DFT results

compound  symmetry  system  method  remark  result  observed
KYHf2O6  P4/mmm  -  PBE  -  unit cell dimension a 4.077 Å; unit-cell parameter c 8.228 Å; D$_{calc}$ 7.053 g/cc; nearest-neighbor distance averaged over all atoms 2.201 Å  -
ZrTi3Si3Ge  Pm  +3.6% biaxial strain in the (001) plane, other dimensions held  PBEsol  -  DOS within ~0.2 eV of E$_{F}$ 0.411 states/eV per atom; strain energy 40.96 meV per atom; average in-plane stress (tensile positive) 10.95 GPa  -
Sc4AlN5  R-3m  -  SCAN  -  direction-averaged hole mass m$_{h}$ (harmonic mean) 0.407 m_e  -
NaCl-type lanthanum arsenide  -  ε$_{biax}$ = -3.6% in the (001) plane  PBEsol  doubtful  DOS within ~0.2 eV of E$_{F}$ 0.127 states/eV per atom  -
hexagonal WSi2  P6222  +2.25% biaxial strain in the (10-10) plane  r²SCAN  -  strain energy 21.79 meV per atom; average in-plane stress (tensile positive) 11.22 GPa  -
PtSTe  -  2D sheet  HSE06  doubtful: this k-mesh is coarse for a metal  WF 4.07 eV  -
Ti4NbC2N3  R3m  -  r²SCAN  -  DOS within ~0.2 eV of E$_{F}$ 0.377 states/eV per atom  -
chlorargyrite (silver(I) chloride)  -  under 1 GPa pressure  GFN1-xTB (tight binding)  -  average electron effective mass 0.72 m_e  AgCl (Fm-3m) at ambient pressure: electron mass = 0.43 m_e (polaron mass, cyclotron resonance)
In2Ga2P3As  Pmm2  -1% uniaxial strain along [100]  LDA  -  average electron effective mass 0.05 m_e  -
hexagonal NaNbS$_{2}$  P6$_{3}$/mmc  -  PBE  -  computed band gap E$_{g}$ 0.63 eV  -
monoclinic Ge$_{4}$SSe$_{3}$  Pm  -  LDA  -  computed min. direct gap 0.821 eV  -
tetragonal HfO$_{2}$ (hafnium dioxide)  P4$_{2}$/nmc  -  PBEsol  -  average volume per atom 10.8 A^3/atom  HfO2 (P21/c): volume = 11.53 Å³/atom (diffraction)
orthorhombic CdZn$_{2}$S$_{2}$Te  Imm2  same cell size and shape as MgZn$_{2}$S$_{2}$Te  PBEsol+D3  -  average electron effective mass 0.10 m_e  -
cubic PdFe  Pm$\bar{3}$m  -  PBE  -  average volume per atom 14.2 A^3/atom  -
BaSrHf2O6  #123  -  SCAN  -  computed min. direct gap 4.421 eV  -
trigonal TiTaWCo$_{9}$  P3m1  +2.4% uniaxial deformation along [0001]  r²SCAN  -  unit cell dimension a 5.022 Å; unit-cell parameter c 6.327 Å; D$_{calc}$ 11.33 g/cc; nearest-neighbor distance averaged over all atoms 2.501 Å; minimum distance from Co to its nearest neighbors 2.493 Å; maximum first-shell bond length around cobalt 2.587 Å  -
trigonal YGe$_{2}$SbTe$_{5}$  P3m1  -  PET-OMat-S (machine-learned potential)  doubtful: it includes the strain energy of another functional's geometry  ΔE$_{f}$ -0.46 eV/atom  -
monoclinic Zr$_{5}$Te$_{2}$Se$_{2}$  C2/m  +2% biaxial (100) strain at constant perpendicular cell length  PBE  -  DOS within ~0.2 eV of E$_{F}$ 0.636 states/eV per atom; strain energy 9.055 meV per atom; average in-plane stress (tensile positive) 2.841 GPa  -
monoclinic ScLaO$_{3}$  C2/c  -  MACE-MPA-0 (machine-learned potential)  -  ΔE$_{f}$ -3.67 eV/atom  -
Zr2CrSi6  C222  -  PBE  -  DOS within ~0.2 eV of E$_{F}$ 0.348 states/eV per atom  -
trigonal Mo$_{2}$S$_{2}$SeTe  P3m1  ε$_{biax}$ = -1.2% in the (0001) plane  PBE+D3(BJ)  -  direction-averaged hole mass m$_{h}$ (harmonic mean) 0.918 m_e; strain energy 4.407 meV per atom; average in-plane stress (tensile positive) -2.925 GPa  -
monoclinic YScGa$_{4}$N$_{6}$  Cm  ε$_{biax}$ = -1.2% in the (001) plane  PBE  -  average electron effective mass 0.42 m_e  -
trigonal Zn$_{3}$In$_{2}$S$_{6}$  P3m1  +3.6% biaxial (0001) strain at constant perpendicular cell length  PBE+D3(BJ)  -  frequency of the lowest Γ-point optical mode (negative values denote imaginary frequencies) 31.44 cm^-1  -
WSSe  -  2D sheet, uniaxial ε = +4% along the shortest lattice translation  PBEsol  -  VBM depth below vacuum 5.44 eV  -